MnFe4Al3 (P4/mmm), -2% uniaxial strain along [001]
functional: DFT-r2SCAN
remark: doubtful: it relaxed to a cell whose proportions differ from the given one's by over 8%
calculated electronic band gap: 0.0 eV

monoclinic Ge2H4O2SSe (Pc), at 2 GPa
functional: RS-DDH
calculated minimum vertical band gap: 4.410 eV

orthorhombic LuFeSi (Pnma)
functional: PET-OMat-S (machine-learned potential)
polycrystalline shear modulus in the Voigt-Reuss-Hill approximation: 65.05 GPa
E_Hill: 165.8 GPa
Hill-averaged Poisson ratio: 0.274
polycrystalline P-wave velocity: 4.807 km/s
transverse elastic wave velocity in the polycrystal: 2.682 km/s
Debye temperature Θ_D from the average sound velocity: 353.9 K

rhombohedral Sb8S9 (R-3m), -0.8% uniaxial strain along [1-100]
functional: r2SCAN+D3(BJ)
volume per atom: 25 Å³/atom

monoclinic Nb5CrN6 (C2/m)
functional: vdW-DF2
remark: not the ground state
mean density of states in a window of roughly ±0.4 eV centred on E_F: 0.500 states/eV per atom
spin polarization near the Fermi level: 10.17 %
largest atomic spin magnetic moment: 2.356 μ_B

tetragonal V2MoNi (P4/mmm)
functional: DFT-PBEsol
E_f: -0.1 eV/atom

TiW3S6Se2 (R-3m)
functional: r2SCAN+rVV10
E_f: -0.7 eV/atom

monoclinic C10H4F3NO2S (P2_1/c), at 4 GPa
functional: r2SCAN+D3(BJ)
volume per atom: 9 Å³/atom
measured: C10H4F3NO2S (P21/c) at ambient pressure: volume = 11.35 Å³/atom (120 K, diffraction)

Cs3RhF6 (C2/m), -2% uniaxial strain along [010]
functional: DFT-r2SCAN
remark: doubtful
effective mass of electrons: 2.37 m_0

cubic Pb2FeNbO6 (Fm-3m), +0.8% uniaxial strain along [110]
functional: PET-OMat-S (machine-learned potential)
remark: not the ground state
strain energy E_s: 0.378 meV per atom
axial stress under uniaxial loading (tensile positive): 1.327 GPa

hexagonal InB2N3 (P6_3/m), at 3 GPa
functional: DFT-HSE06
effective mass of electrons: 0.28 m_0

cubic Co2Si (Fm-3m)
functional: DFT-PBEsol
calculated electronic band gap: 0.0 eV
measured: Co2Si (Pnma): band gap = 0 eV (metallic, no gap)

orthorhombic ZrCuAl (Imma), +3% uniaxial strain along [010], other dimensions held
functional: DFT (LDA)
mean density of states in a window of roughly ±0.2 eV centred on E_F: 1.164 states/eV per atom

monoclinic Ba2Cu2Cr2TeS5 (Pm)
functional: DFT-r2SCAN
a: 8.326 angstrom
lattice parameter b: 3.882 angstrom
lattice parameter c: 8.670 angstrom
crystal density: 4.954 g cm⁻³
average nearest-neighbor distance: 2.522 angstrom
angle β between the conventional lattice vectors a and c: 108.3 deg

monoclinic HfTiSe4 (C2)
functional: DFT-r2SCAN
remark: doubtful: it includes the strain energy of another functional's geometry
E_f: -1.4 eV/atom

tetragonal YCoC (P4_2/mmc)
functional: r2SCAN+rVV10
volume per atom: 15 Å³/atom

rhombohedral Mg7Se5Te2 (R3m)
functional: DFT-PBEsol
volume per atom: 28 Å³/atom

rhombohedral HgCd3Se2Te2 (R3m), -3% biaxial strain in the (10-10) plane
functional: WC
calculated electronic band gap: 0.0 eV

monoclinic Pt2Ni3Al5 (P2/m), +1.2% uniaxial strain along [001]
functional: DFT-r2SCAN
longest Pt–neighbour distance in the first coordination sphere: 3.040 angstrom
average transverse strain: -0.459 %

Ir3PdNi4 (Pmm2), on the lattice of Co3PdNi4
functional: DFT-HSE06
calculated electronic band gap: 0.0 eV

TaSn3S3Se5 (Pm)
functional: rev-vdW-DF2
E_f: -0.5 eV/atom

tetragonal MoAlOF2 (P4/mmm), on the lattice of MoInOF2
functional: MS0
remark: doubtful
magnetic moment per atom: 0.2 μB per atom

tetragonal Hf2ReRh (P4/mmm), on the lattice of Hf2MnRh
functional: DFT-PBEsol
Debye temperature Θ_D from the average sound velocity: 339.9 K

tetragonal Lu4FeZn3 (P4/mmm)
functional: PET-OMat-S (machine-learned potential)
bulk modulus B: 62 GPa

hexagonal LaYO3 (P-6m2)
functional: DFT-r2SCAN
effective mass of electrons: 0.55 m_0

AgCd2AlS4 (Ama2)
functional: SevenNet-0 (machine-learned potential)
transverse elastic wave velocity in the polycrystal: 1.738 km/s
Debye temperature Θ_D from the average sound velocity: 202.2 K

monoclinic NaSr2Fe2N3 (C2/c), -3% uniaxial strain along [100]
functional: PBEsol+DMFT
largest persistent d-electron local moment in the paramagnet: 2.451 μ_B
max. instantaneous d moment: 2.750 μ_B

beta-WP2, +6.75% shear strain between [001] and [100]
functional: DFT-PBEsol
mean density of states in a window of roughly ±0.2 eV centred on E_F: 0.180 states/eV per atom
strain energy E_s: 33.42 meV per atom
shear stress component: 10.76 GPa

orthorhombic TiPtSi (Pnma)
functional: optPBE-vdW
E_f: -0.9 eV/atom

V4TaC5 (I4/m)
functional: DFT-PBEsol
volume per atom: 9 Å³/atom

MgSc2Co (P4/mmm)
functional: DFT-r2SCAN
volume per atom: 20 Å³/atom

tetragonal V5RuSi2 (P-4m2)
functional: HISS+SOC
mean density of states in a window of roughly ±0.2 eV centred on E_F: 0.336 states/eV per atom